Calculated properties

DFT (r2SCAN) gives CsCaPd2H4 (space group P4/mmm) a lowest principal value of ρe-ph at room temperature from the r2SCAN functional of 5.01 μΩ-cm, a resistivity anisotropy ρ_max/ρ_min (r2SCAN) of 9.16, a r2SCAN electron-phonon resistivity at 77 K in the Ziman approximation of 0.56 μΩ-cm, a phonon-limited temperature coefficient of resistivity α (300 K) of 0.71 % per K, a r2SCAN Drude scattering time τ at room temperature of 26.6 fs and a Drude plasma frequency calculated with r2SCAN of 5.08 eV.
DFT (r2SCAN) predicts that monoclinic LiSbP2O7 (space group P21) has an E_form of -2.19 eV atom⁻¹.
As measured, H3BO3 (P32) has a volume of 9.79 Å³/atom (297 K, diffraction). r2SCAN+rVV10 predicts that H3BO3 (space group R-3) has a cell volume per atom of 8.9 Å3/atom.
DFT (r2SCAN) predicts that tetragonal TiMgLi2O4 (space group I-4m2) (remark: without LO-TO splitting) has a highest optical phonon frequency at Γ of 574 cm-1.